Crystal	Symmetry	Case	Theory	Calculated bandgap [eV]	lab value
rock-salt magnesium sulfide	-	-	LDA	2.59	-
α-cristobalite silica	P4_32_12	-	PBEsol	5.71	SiO2 (amorphous, fused silica): band gap 8.9 eV
LiNbO3-type zinc metatitanate	-	(11-20) surface, t_film = 5.1 Å	PBE	2.67	bulk ZnTiO3 (R-3): band gap 3.06 eV
Ta3Ti	Fm-3m	(110) surface, 4.7 Å film	optB88-vdW	0.00	-
rhombohedral MgGeSi2O6	R3	2D slab, 1 ML	HSE06@PBE	4.53	-
monoclinic GaAlB2N4	Cm	(010) surface, t_film = 4.2 Å	PBEsol	1.46	-
In4GaAs5	Imm2	(100) surface, 4.3 Å film	SCAN	1.68	In0.8Ga0.2As (alloy, zinc blende, F-43m): band gap 0.51 eV (film, 300 K, photoluminescence)
monoclinic Hf2Al3NbC6	C2	-	BLYP	0.00	-